crystal, space group, case, method, remark, result, observed
CuAlTe₂ (copper aluminum ditelluride), R3m, "ε_[1-100] = +3%, uniaxial", HSE06, -, E_strain 5.143 meV/atom; applied uniaxial stress (σ > 0 for tension) 1.974 GPa, -
HfSb2, P4/nmm, -, rMS-RPBEl, -, N(E) within ~0.2 eV of EF 0.372 states/eV per atom, -
hexagonal delafossite YCuO₂, -, sheared by +1.2% between the [11-20] and [1-100] axes, PET-OMat-S (machine-learned potential), -, E_strain 0.523 meV/atom; shearing stress 0.866 GPa, -
magnesium hafnium nitride MgHfN₂, I4₁/amd, "ε_[100] = +3.6%, uniaxial", optB88-vdW, -, calculated Eg^dir 0.795 eV, -
InSbS4, P2/m, -1.5% uniaxial strain along [010], rVV10, without LO-TO splitting, maximum zone-center phonon frequency (no LO-TO splitting) 315 cm-1, -
As3 Au1 In4 Sb2, Imm2, -, rev-vdW-DF2, -, volume per atom 31 Å^3/atom, -
scandium zirconium nitride ScZr₂N, Cmmm, -, PBEsol, -, ν (Hill average) 0.323; polycrystalline P-wave velocity 5.456 km s⁻¹; polycrystalline transverse sound velocity 2.790 km s⁻¹; Debye temperature derived from elastic moduli 357.0 K, -
Hf1 O8 Si1 Sn2, C2/m, -, HSE12s, -, calculated energy gap 4.7 eV, -
LiNbO3-type ZnTiO3, R3c, -1.5% uniaxial strain along [0001], rigid-ion Morse (force field), -, E_strain 2.109 meV/atom; applied uniaxial stress (σ > 0 for tension) -4.451 GPa, -
Se3 Sn5 Te2, Immm, constrained to the Pb₅Se₃Te₂ lattice, r2SCAN, -, frequency of the lowest Γ-point optical mode (negative values denote imaginary frequencies) -89.68 cm-1, -
rubidium iodide RbI₂, I4/mmm, -, r2SCAN, -, formation energy per atom -1.3 eV atom⁻¹, -
La2Pd4PtAu3Ag2, Pm, -, PBEsol, -, polycrystalline P-wave velocity 4.029 km s⁻¹; polycrystalline transverse sound velocity 1.985 km s⁻¹; Debye temperature derived from elastic moduli 250.5 K, -
HfSiO4, I41/amd, at 5 GPa, PBEsol, without LO-TO splitting, maximum zone-center phonon frequency (no LO-TO splitting) 1046 cm-1, HfSiO4 (I41/amd) at ambient pressure: highest zone-centre phonon = 1018 cm⁻¹ (Raman spectroscopy)
TiV2MoN4, P3m1, -, PBEsol, -, bulk modulus 341 GPa, -
rubidium indium bismuth iodide Rb₂InBiI₆, R3, -, optB88-vdW, -, calculated energy gap 1.1 eV, -
Bi1 N1 Y2, P4/nmm, -, PBEsol, -, volume per atom 23 Å^3/atom, -
Au-Cu compound AuCu₇, Fm-3m, -, GFN1-xTB (tight binding), -, frequency of the lowest Γ-point optical mode (negative values denote imaginary frequencies) 63.99 cm-1, -
NaHSe (sodium hydrogen selenide), P2₁/m, -, r2SCAN, -, volume per atom 19 Å^3/atom, -
Ta₃AlC₂ MAX phase, -, -, PET-MAD-S 1.6 (machine-learned potential), without LO-TO splitting, maximum zone-center phonon frequency (no LO-TO splitting) 648 cm-1, -
Sc-Ni-In compound ScNi₂In, Fm-3m, -, LAK, -, volume per atom 16 Å^3/atom, -
cubic tantalum carbide, -, "+1.6% biaxial strain in (110), no Poisson relaxation", HSE03+SOC, -, N(E) within ~0.2 eV of EF 0.272 states/eV per atom; Fermi velocity averaged over the Fermi surface 11.10 10⁵ m/s; E_strain 14.23 meV/atom; mean in-plane stress (negative in compression) 12.48 GPa, -
HgBeS2, Cm, -, PBEsol+U, -, orientationally averaged effective hole mass (harmonic average) 0.367 m_0, -
I1 Mg1 Sb1 Se2, C2/m, "uniaxial strain ∥ [100]: +1.6%, transverse dimensions constant", HISS, -, calculated energy gap 2.2 eV, -
As1 Fr1 Na2 S4, I-42m, -, HSE06, -, calculated Eg^dir 3.341 eV, -